compound & symmetry & case & method & remark & result & measured \\
\hline
B1 SrO & - & calcium dopant on a strontium site (Ca(Sr)), 1-in-16 replacement & GW (G0W0@HSE06) & - & theoretical largest spacing between adjacent energy levels near the Fermi level 5.345 eV; theoretical occupied-unoccupied gap 5.345 eV & undoped SrO (Fm-3m): band gap 5.8 eV \\
orthorhombic Cu2ZnGeS4 & - & cadmium dopant on a copper site (Cd(Cu)), 1-in-8 replacement & SOGGA & - & theoretical largest spacing between adjacent energy levels near the Fermi level 0.397 eV; theoretical occupied-unoccupied gap 0.000 eV & undoped Cu2ZnGeS4 (orthorhombic, Pmn21): band gap 2.1 eV \\
Sr2CdTeO6 & No. 12 & neutral oxygen-site vacancy (V(O)) (3-fold site), 30-atom supercell & DFT-HSE06 & - & theoretical largest spacing between adjacent energy levels near the Fermi level 2.302 eV; theoretical occupied-unoccupied gap 2.302 eV & undoped Sr2CdTeO6 (P21/c): band gap 3.8 eV (powder, diffuse reflectance) \\
chalcopyrite MgGeP2 & - & beryllium dopant on a magnesium site (Be(Mg)), 1-in-10 replacement & DFT-HSE06 & - & theoretical largest spacing between adjacent energy levels near the Fermi level 2.119 eV; theoretical occupied-unoccupied gap 2.119 eV & undoped MgGeP2 (sphalerite, F-43m): band gap 2.0 eV \\
Ba3SiO5 & No. 140 & cadmium dopant on a silicon site (Cd(Si)), 1-in-4 replacement & HISS & - & theoretical largest spacing between adjacent energy levels near the Fermi level 3.235 eV; theoretical occupied-unoccupied gap 2.417 eV; total spin magnetic moment of the cell 2 μB; largest local spin magnetic moment μ_spin 0.897 μB & - \\
LaAgSeTe & R-3m & - & GW (G0W0@r2SCAN) & - & theoretical largest spacing between adjacent energy levels near the Fermi level 2.148 eV; theoretical occupied-unoccupied gap 2.148 eV & - \\
zinc blende AlAs & No. 216 & bismuth dopant on an arsenic site (Bi(As)), 12.5% Bi doping & DFT-HSE06 & - & theoretical largest spacing between adjacent energy levels near the Fermi level 1.330 eV; theoretical occupied-unoccupied gap 1.330 eV & undoped AlAs (cubic, F-43m): band gap 2.16 eV (indirect) \\
BiSeI & No. 11 & - & HSE06+D3(BJ) & - & theoretical largest spacing between adjacent energy levels near the Fermi level 1.901 eV; theoretical occupied-unoccupied gap 1.901 eV & BiSeI (Pnma): optical gap 1.28 eV (optical absorption) \\
chalcopyrite AgGaSe2 & - & germanium dopant on a selenium site (Ge(Se)), 25% Ge doping & DSH & - & theoretical largest spacing between adjacent energy levels near the Fermi level 1.006 eV; theoretical occupied-unoccupied gap 1.006 eV & undoped AgGaSe2 (chalcopyrite, I-42d): band gap 1.8 eV (298 K) \\
Al4As3Sb & No. 8 & silicon dopant on an arsenic site (Si(As)) (site 3 of 4), 1-in-12 replacement & DFT-PBEsol & - & theoretical largest spacing between adjacent energy levels near the Fermi level 0.722 eV; theoretical occupied-unoccupied gap 0.000 eV & - \\
Sr2ZnO2I2 & C2/m & Cd substituting for Zn, 1 in 6 & DFT-HSE06 & - & theoretical largest spacing between adjacent energy levels near the Fermi level 4.210 eV; theoretical occupied-unoccupied gap 4.210 eV & - \\
Zn2SnSiP4 & No. 82 & lead dopant on a silicon site (Pb(Si)), 1-in-5 replacement & DFT-PBEsol & - & theoretical largest spacing between adjacent energy levels near the Fermi level 1.144 eV; theoretical occupied-unoccupied gap 1.144 eV & - \\
Zn2Mo3O8 & P63mc & Cr substituting for Zn (4-fold site), 1 in 4 & DFT-HSE06 & doubtful: this method may have relaxed the cell to another structure than the given one & theoretical largest spacing between adjacent energy levels near the Fermi level 0.320 eV; theoretical occupied-unoccupied gap 0.108 eV; total spin magnetic moment of the cell 4 μB; largest local spin magnetic moment μ_spin 2.785 μB & undoped Zn2Mo3O8 (P63mc): band gap 1.9 eV \\
ScAl2B3N6 & No. 8 & - & DFT-HSE06 & - & theoretical largest spacing between adjacent energy levels near the Fermi level 4.257 eV; theoretical occupied-unoccupied gap 4.257 eV & - \\
In3GaAl2P6 & Pm & neutral P vacancy (site 5 of 6), 24-atom cell & WC & doubtful: the moment doesn't fit the electron count, so bands are partly filled on this k-mesh & theoretical largest spacing between adjacent energy levels near the Fermi level 0.372 eV; theoretical occupied-unoccupied gap 0.000 eV & - \\
NiS6F2 & No. 12 & oxygen dopant on a fluorine site (O(F)), 1-in-8 replacement & DFT-HSE06 & - & theoretical largest spacing between adjacent energy levels near the Fermi level 2.292 eV; theoretical occupied-unoccupied gap 2.292 eV; total spin magnetic moment of the cell 1 μB; largest local spin magnetic moment μ_spin 0.554 μB & - \\